| crystal | symmetry | system | functional | remark | result | experiment |
|---|---|---|---|---|---|---|
| Al3GaPSb3 | Amm2 | - | HISS+SOC | - | calculated E_g 0.52 eV | - |
| Au2Ag2Al | No. 139 | - | PBEsol | - | heat of formation -0.21 eV/atom | - |
| Li5AgCu4 | No. 65 | -1.5% strain applied along the [100] axis | r2SCAN+rVV10 | - | density of states within about 0.2 eV of the Fermi energy 0.292 states/eV per atom | - |
| NiCuIn4 | No. 123 | same cell size and shape as NiAgIn4 | LAK | - | density of states within about 0.2 eV of the Fermi energy 0.415 states/eV per atom | - |
| RbCdTlCl6 | No. 149 | same cell size and shape as CsCdTlCl6 | PET-MAD-S 1.6 (machine-learned potential) | - | min. optical phonon freq. at Γ (imag. as negative) 51.43 cm^-1 | - |
| HfTa2W3C6 | No. 123 | - | r2SCAN | - | volume per atom 10.9 Å³/atom | - |
| ZrTiCu | No. 107 | - | r2SCAN+SOC | - | density of states within about 0.2 eV of the Fermi energy 0.563 states/eV per atom; mean Fermi speed 3.443 10⁵ m/s | - |
| A15 Zr3Au | - | - | r2SCAN+SOC | - | volume per atom 20.8 Å³/atom | volume = 20.64 Å³/atom (diffraction) |
| CoPtGe | No. 216 | - | optB86b-vdW | - | density of states within about 0.2 eV of the Fermi energy 0.588 states/eV per atom; mean Fermi speed 4.945 10⁵ m/s | - |
| Nb4VMo | P-3m1 | - | MACE-MPA-0 (machine-learned potential) | - | heat of formation 0.00 eV/atom | - |
| AuIn3P2Se2 | No. 115 | same cell size and shape as AgIn3P2Se2 | r2SCAN | without LO-TO splitting | highest Γ-point phonon frequency 320 cm^-1 | - |
| ordered Ba0.25Sr0.5Ca0.25S | No. 65 | - | r2SCAN+D4 | doubtful | CBM effective mass 0.44 m₀ | - |
| PbSi4C5 | No. 119 | - | mBJ | - | CBM effective mass 0.36 m₀ | - |
| YScSb | No. 129 | - | mBEEF | - | volume per atom 25.6 Å³/atom | - |
| Ca3Hf2ZrSb6 | No. 8 | - | HSE06 | - | heat of formation -0.84 eV/atom | - |
| Ba2RhTaO6 | No. 225 | - | LDA | - | G_H 107.7 GPa; modulus of elasticity (Hill average) 274.2 GPa; stiffness matrix element C11 395.3 GPa; stiffness matrix element C12 105.0 GPa; stiffness matrix element C44 87.99 GPa | - |
| Mg2HgZn2Te5 | R3m | - | LDA | - | CBM effective mass 0.08 m₀ | - |
| Ba2Sr2In3GaAl4 | I4mm | - | r2SCAN | - | crystallographic density D_x 4.604 g/cm^3; mean nearest-neighbour (NN) spacing 3.008 angstrom; cell length a 6.610 angstrom; lattice constant c 16.05 angstrom; average distance between Ga and its 4 nearest neighbours 2.741 angstrom; average distance between In and its 4 nearest neighbours 2.902 angstrom | - |
| NaAu3HfTe4 | No. 215 | - | HSE06 | - | calculated E_g 1.35 eV | - |
| Y3ScO6 | R-3 | - | evGW0@r2SCAN | - | calculated E_g 6.48 eV | - |
| BaPbSe2 | No. 194 | - | MACE-MPA-0 (machine-learned potential) | - | G_H 21.84 GPa; modulus of elasticity (Hill average) 55.55 GPa; stiffness matrix element C11 65.45 GPa; stiffness matrix element C12 27.97 GPa; stiffness matrix element C13 27.61 GPa; stiffness matrix element C33 67.79 GPa | - |
| TiNi4Cu | F-43m | on the lattice of ScNi4Cu | SevenNet-0 (machine-learned potential) | without LO-TO splitting | highest Γ-point phonon frequency 372 cm^-1 | - |
| ordered Ba0.5Sr0.5LuSe3 | No. 8 | - | HSE06 | - | calculated smallest valence-to-conduction band gap at the same k-point 2.975 eV | - |
| RaS2 | No. 15 | biaxial ε_∥ = -0.8%, (001) plane | HISS | - | min. optical phonon freq. at Γ (imag. as negative) 52.51 cm^-1 | - |
| Ta4ZrVN6 | No. 174 | same cell size and shape as Ta4NbVN6 | rMS-RPBEl | - | density of states within about 0.4 eV of the Fermi energy 0.163 states/eV per atom | - |
| Sn4Ge7C | No. 156 | - | PBEsol | - | density of states within about 0.4 eV of the Fermi energy 0.236 states/eV per atom | - |
| NaTlS | No. 129 | - | LDA | - | heat of formation -0.69 eV/atom | - |
| RbScZnCl6 | P312 | - | HSE06 | - | ω_max(Γ) of the simulation cell 321.5 cm^-1 | - |
| HgCd2TeSe2 | No. 8 | - | PBEsol | - | volume per atom 30.3 Å³/atom | - |
| ordered GaAs0.5Sb0.5 | No. 156 | uniaxial ε_[11-20] = +2.4%, ε_⊥ = 0 | PBEsol | without LO-TO splitting | highest Γ-point phonon frequency 247 cm^-1 | - |
| WO3 (tungsten(VI) oxide) | No. 113 | biaxial ε_∥ = -1.5%, (100) plane | TM | - | average in-plane stress (σ_xx + σ_yy)/2 (tensile > 0) -0.614 GPa | - |
| Ag5ScF8 | No. 12 | - | PET-MAD-S 1.6 (machine-learned potential) | without LO-TO splitting | highest Γ-point phonon frequency 482 cm^-1 | - |